{"formula": "orthorhombic AlNbO4", "sg": "Cmmm, no. 65", "case": "(100) in-plane biaxial strain of -1%", "xc": "MACE-MPA-0+D3(BJ) (machine-learned potential)", "average volume per atom [Å³ per atom]": 10.3}
{"formula": "tetragonal BeGeN2", "sg": "I-42d, no. 122", "case": "+1.6% biaxial strain parallel to (100), zero out-of-plane strain", "xc": "HSE06", "calculated lowest direct bandgap [eV]": 4.524, "expt.": "unstrained BeGeN2 (Pmc21): band gap 4.9 eV (powder, diffuse reflectance)"}
{"formula": "trigonal PdPtSb2", "sg": "P-3m1, no. 164", "xc": "r2SCAN", "density of states N(E) averaged over approximately EF ± 0.4 eV [states/eV per atom]": 0.463, "highest Γ-point phonon frequency of the simulation cell [cm⁻¹]": 182.1}
{"formula": "monoclinic Ba3In2As4", "sg": "C2/c, no. 15", "xc": "r2SCAN+D4", "CBM effective mass [m_0]": 0.19}
{"formula": "rhombohedral ZnCdC2N4", "sg": "R-3m, no. 166", "case": "SL with (m, n) = (2, 2)", "xc": "r2SCAN", "average volume per atom [Å³ per atom]": 11.9}
{"formula": "hexagonal SrPtAs", "sg": "P-6m2, no. 187", "xc": "SCAN", "average volume per atom [Å³ per atom]": 23.3}
{"formula": "tetragonal V4CuZn", "sg": "P4/mmm, no. 123", "xc": "HSE06", "average volume per atom [Å³ per atom]": 13.0}
{"formula": "CdTl2SiSe4", "sg": "I-42m", "case": "on the lattice of MgTl2SiSe4", "xc": "PBEsol", "calculated energy band gap [eV]": 0.52}
{"formula": "tetragonal WInAl2", "sg": "I4/mmm, no. 139", "xc": "HSE06", "density of states N(E) averaged over approximately EF ± 0.2 eV [states/eV per atom]": 0.623, "mean carrier speed at the Fermi energy [10⁵ m/s]": 3.047}
{"formula": "monoclinic Ti4CO", "sg": "P2/m, no. 10", "xc": "PBEsol", "average volume per atom [Å³ per atom]": 12.3}
{"formula": "trigonal Ni2CuIn3", "sg": "P-3m1, no. 164", "xc": "HSE06", "remark": "without LO-TO splitting", "top zone-centre optical mode [cm⁻¹]": 177}
{"formula": "cubic MgScPtRh", "sg": "F-43m, no. 216", "xc": "PET-MAD-S 1.6 (machine-learned potential)", "lowest zone-centre optic mode frequency (negative when imaginary) [cm⁻¹]": 131.5}
{"formula": "tetragonal Mg2ScIn", "sg": "P4/mmm, no. 123", "xc": "HSE06", "elastic modulus C13 [GPa]": 30.35, "elastic modulus C33 [GPa]": 92.69, "elastic modulus C44 [GPa]": 47.43, "VRH Poisson's ratio": 0.289}
{"formula": "WRu3Ge4", "sg": "R3", "xc": "r2SCAN+D3(BJ)", "density of states N(E) averaged over approximately EF ± 0.2 eV [states/eV per atom]": 0.636}
{"formula": "CdTe", "case": "+4.5% uniaxial strain parallel to [110]", "xc": "PBEsol", "remark": "without LO-TO splitting", "top zone-centre optical mode [cm⁻¹]": 141, "expt.": "unstrained CdTe (F-43m): highest zone-centre phonon 141 cm⁻¹ (Raman scattering)"}
{"formula": "delta′-Ti2N", "case": "(001) in-plane biaxial strain of +1%", "xc": "PET-OMat-S (machine-learned potential)", "remark": "without LO-TO splitting", "top zone-centre optical mode [cm⁻¹]": 612}